DFT results

Task: estimate the GGA-PBEsol result for Pd2CoHf in #123.
Answer: shear modulus 103 GPa and Young's modulus 265 GPa

Task: estimate the r²SCAN result for lithium nitrate in #167.
Answer: shear modulus 31 GPa and Young's modulus 76 GPa

Q: What does r²SCAN give for V4Ga2S7 in #160?
A: The shear modulus is 24 GPa and the Young's modulus is 59 GPa.

Task: estimate the r²SCAN result for SiNCl in #29.
Answer: shear modulus 24 GPa and Young's modulus 56 GPa

Q: What does r²SCAN give for B20 NiSi in P213?
A: The shear modulus is 46 GPa and the Young's modulus is 128 GPa.
When NiSi (Pnma) is measured, the Young's modulus is 132 GPa (average for polycrystalline thin film).

Task: estimate the r2SCAN+U+rVV10 result for vanadium pentoxide in #11.
Answer: shear modulus 29 GPa and Young's modulus 75 GPa

Q: What does r²SCAN give for PdRh2Nb in #166?
A: The shear modulus is 111 GPa and the Young's modulus is 291 GPa.

Q: What does r²SCAN give for InOsRe2Ta2 in #164?
A: The shear modulus is 123 GPa and the Young's modulus is 320 GPa.

Q: What does r2SCAN+U give for AlGa3Sc2FeCu5O13 in #156?
A: The shear modulus is 55 GPa and the Young's modulus is 150 GPa.

Q: What does r2SCAN+U give for Ti2Mn3CdO8 in #44?
A: The shear modulus is 48 GPa and the Young's modulus is 130 GPa.

Q: What does r²SCAN give for ordered Mg0.25Zn0.75O in #121?
A: The shear modulus is 43 GPa and the Young's modulus is 118 GPa.

Q: What does r²SCAN give for cerium vanadate in #11?
A: The shear modulus is 33 GPa and the Young's modulus is 84 GPa.

Task: estimate the r2SCAN+rVV10 result for BiIn2As in #122.
Answer: shear modulus 22 GPa and Young's modulus 57 GPa

Q: What does r²SCAN give for Ti2W2C3 in R-3m?
A: The shear modulus is 163.5 GPa and the Young's modulus is 415 GPa.

Q: What does r2SCAN+U give for MnO in F-43m?
A: The shear modulus is 27 GPa and the Young's modulus is 75 GPa.
Experimentally, MnO (Fm-3m) has a shear modulus of 67.6 GPa (350 K). Experimentally, MnO (cubic, Fm-3m) has a Young's modulus of 173 GPa (polycrystal, 293 K).

Q: What does r2SCAN+rVV10 give for GdIBr in #186?
A: The shear modulus is 13 GPa and the Young's modulus is 33 GPa.

Task: estimate the r²SCAN result for MnNaGe in #129.
Answer: shear modulus 19 GPa and Young's modulus 48 GPa

Task: estimate the r²SCAN result for Y3CoFe3O10 in C2/m.
Answer: shear modulus 66 GPa and Young's modulus 175 GPa

Task: estimate the r2SCAN+U result for RuCrMg2O6 in #146.
Answer: shear modulus 108 GPa and Young's modulus 275 GPa

Q: What does r2SCAN+rVV10 give for In23C40F37 in P1 (no spin)?
A: The shear modulus is 35.2 GPa and the Young's modulus is 89.1 GPa.

Q: What does r2SCAN+U+rVV10 give for MoF4 in I4/m?
A: The shear modulus is 31 GPa and the Young's modulus is 75 GPa.

Task: estimate the r²SCAN result for GaFe2MnY4O12 in #14.
Answer: shear modulus 83 GPa and Young's modulus 217 GPa

Task: estimate the r2SCAN+U+rVV10 result for Co2ZrNbF12 in R-3.
Answer: shear modulus 22 GPa and Young's modulus 51 GPa

Task: estimate the r2SCAN+U+rVV10 result for VCoCuO4 in #146.
Answer: shear modulus 15 GPa and Young's modulus 42 GPa

Task: estimate the r²SCAN result for RhGe4 in P3121.
Answer: shear modulus 54 GPa and Young's modulus 140 GPa

Q: What does GGA-PBEsol give for MnRe2B in #63?
A: The shear modulus is 158 GPa and the Young's modulus is 406 GPa.

Task: estimate the r2SCAN+rVV10 result for OsSbTe in #4.
Answer: shear modulus 90 GPa and Young's modulus 221 GPa

Q: What does r2SCAN+U give for Cu2FeSc4AlO10 in P-6m2?
A: The shear modulus is 56 GPa and the Young's modulus is 153 GPa.

Task: estimate the r²SCAN result for MnCsTe2 in #119.
Answer: shear modulus 11 GPa and Young's modulus 28 GPa

Task: estimate the r²SCAN result for ZrBi2O6 in #149.
Answer: shear modulus 55 GPa and Young's modulus 146 GPa

Task: estimate the r²SCAN result for PbCl2-type calcium fluoride.
Answer: shear modulus 36 GPa and Young's modulus 95 GPa
As measured, CaF2 (Fm-3m) has a Young's modulus of 110 GPa. As measured, CaF2 (fluorite, Fm-3m) has a shear modulus of 42.4 GPa (298 K, isotropic average).

Task: estimate the r2SCAN+U result for grattarolaite (Fe3O3(PO4)) in R3m.
Answer: shear modulus 54 GPa and Young's modulus 145 GPa